MgPb in R-3m; PBEsol; V/N: 26 Å^3/atom
BaSrFeBiO₆ in F4̄3m, cubic, at 4 GPa; PBEsol (remark: not the ground state); V/N: 13 Å^3/atom
GeSi3O8 in Pmmm, -1.5% uniaxial strain along [001]; CHGNet 0.3.0+D3(BJ) (machine-learned potential); V/N: 8 Å^3/atom
Nb₂TiRuO₈ in P2/m, monoclinic; PBE; V/N: 11 Å^3/atom
Pb₂SbVO₆ in Amm2, orthorhombic, ε_[010] = +2%, uniaxial; MACE-MPA-0 (machine-learned potential); V/N: 14 Å^3/atom
Pt₅HgP in P4/mmm, tetragonal, +1.2% biaxial strain parallel to (001); PBE; V/N: 16 Å^3/atom
Mg₃PtSe₂Te₂ in Pmmm, orthorhombic; r2SCAN; V/N: 23 Å^3/atom
lithium selenoindate (LiInSe₂) in P3m1, trigonal; MACE-MPA-0 (machine-learned potential); V/N: 27 Å^3/atom
Si₅Ge₄Sn in R3m, rhombohedral, at 4 GPa; GFN1-xTB (tight binding); V/N: 23 Å^3/atom
KRbH2 in P4/mmm; r2SCAN; V/N: 21 Å^3/atom
Ni6MnO8 in R-3m, +0.5% biaxial strain in the (0001) plane; PBE; V/N: 10 Å^3/atom; vs lab value: unstrained Ni6MnO8 (Fm-3m): volume 9.60 Å³/atom (diffraction)
B2 ruthenium monosilicide; r2SCAN; V/N: 12 Å^3/atom
germanium(IV) selenide (GeSe₂) in I4̄2d, tetragonal, ε_[001] = +1.5%, uniaxial; PBEsol; V/N: 27 Å^3/atom
GaAlAsSb in R3m, rhombohedral, +1% biaxial strain parallel to (101̄0); PBEsol; V/N: 26 Å^3/atom
BiSbSeTe₂ in R3m, rhombohedral, ε_[0001] = -1.2%, uniaxial; LDA; V/N: 30 Å^3/atom
Cd4SeTe3 in Pmm2; PBEsol+D3(BJ); V/N: 32 Å^3/atom